Computed values

| Compound | Space group | Case | Functional | Remark | net magnetization [μB/atom] | lab value |
|---|---|---|---|---|---|---|
| V4Co2O9F3 | C2 | - | PBE+U | - | 0.5 | - |
| hexagonal PdCo2RuGe2 | P-6m2, hexagonal | - | GGA-PBEsol | - | 0.4 | - |
| tetragonal FeSbO4 | I4_1md, tetragonal | - | PBE+U | - | 0.0 | - |
| rhombohedral Co2NiCu | R3m, rhombohedral | - | WC | - | 0.9 | - |
| cubic ordered Na0.5Li0.5Mn2S4 | F-43m, cubic | pressure: 15 GPa | GGA-PBEsol | - | 0.7 | - |
| KCrSnO4 | Cc | - | r²SCAN | - | 0.0 | - |
| L12 Ni3Fe | Pm-3m, cubic | - | r2SCAN+rVV10 | - | 1.3 | saturation moment per atom 1.183 μB (magnetic induction) |
| monoclinic SrCoSn2O6 | C2/c, monoclinic | - | PBE+U | - | 0.3 | - |
| In2FeF4 | I4/mmm | - | HSE | - | 0.6 | - |
| trigonal NaSrNiF6 | P-31c, trigonal | - | r²SCAN | - | 0.1 | - |
| Mn2FeO6 | - | 2D sheet | r²SCAN | not the ground state | 1.1 | - |
| monoclinic ZrV2N3 | C2/m, monoclinic | - | GGA-PBE | doubtful: the run may have ended in a false, metastable or unconverged electronic or spin state | 0.0 | - |
| tetragonal La3FeAl2O9 | P4/mmm, tetragonal | - | WC | doubtful | 0.2 | - |
| VPt2S6 | - | 2D sheet, at the lattice parameters of VPt2Se6 | vdW-DF-cx | - | 0.1 | - |
| tetragonal Mn2Al2PbSi | P4mm, tetragonal | collinear AFM, moments changing sign from one (110) plane to the next | LDA | - | 0.0 | - |
| orthorhombic Mn2Co2PdNi3 | Pmm2, orthorhombic | - | GGA-PBEsol | doubtful | 1.2 | - |